Sb2Se2Te in R3m, sheet, 3 layers / LDA (remark: doubtful: the gap is so narrow that the bands may be crossed or inverted) / calculated smallest direct gap 0.150 eV
SrSe₂ in I4/mcm, neutral selenium monovacancy, 24-atom cell / GGA-PBEsol / mean outward shift of the defect site's first shell of neighbours -1.156 Å / largest shift of a host atom 1.156 Å
AlB2-type molybdenum diboride / GGA-PBEsol / formation energy -0.35 eV per atom [expt.: formation enthalpy = -96.3 kJ/mol, or -0.333 eV/atom (hexagonal, 298 K)]
Zr₂Se₃S in Cm / PBE+D3(BJ) / volume 23.8 Å³ per atom
NiCoMn₂ in P4/mmm / MACE-MPA-0 (machine-learned potential) / volume 12.3 Å³ per atom
TaS₂ (tantalum disulfide) in R3̄m, sheet, 4 layers / PBE+D3(BJ) / work function 5.06 eV [expt.: TaS2 (P63/mmc): work function = 5.6 eV]
reidite (ZrSiO4) in I41/a, (001) surface, 13.3 Å film / GGA-PBE / electron affinity 3.38 eV
Ga₃InS₄ in P3m1, sulfur-site phosphorus (site 2 of 4), 1 in 16 / PET-OMat-S+D3(BJ) (machine-learned potential) / substitution energy 1.69 eV